Simulation summary

With hybrid DFT (HSE06), we obtain for InGaPSb (Pmm2) (+3% uniaxial strain along [100]) a theoretical energy gap of 0.63 eV. With hybrid DFT (HSE06), we obtain for I5K2Rb3 (Immm) a theoretical energy gap of 4.17 eV. With rev-vdW-DF2, we obtain for La4GaPS2 (P2/m) a theoretical energy gap of 0.00 eV. Calculations on AlAsInP (R3m) with DFT (r2SCAN) yield a theoretical energy gap of 1.72 eV. Calculations on S4SnTi (P-3m1) (+2.25% biaxial strain in the (0001) plane) with SOGGA11-X yield a theoretical energy gap of 2.92 eV. With DD-RSH-CAM, we obtain for O12Tl6W (R-3) (on the lattice of Sc6WO12) a theoretical energy gap of 2.85 eV. With hybrid DFT (HSE06), we obtain for As4GaNSb4 (I-4) (on the lattice of In4GaNAs4) a theoretical energy gap of 0.00 eV. Experimentally, GaInS3 (P61) has a band gap of 2.73 eV (imaging spectroscopic ellipsometry). Calculations on GaInS3 (Cmc21) with PBE0-1/3 yield a theoretical energy gap of 4.05 eV.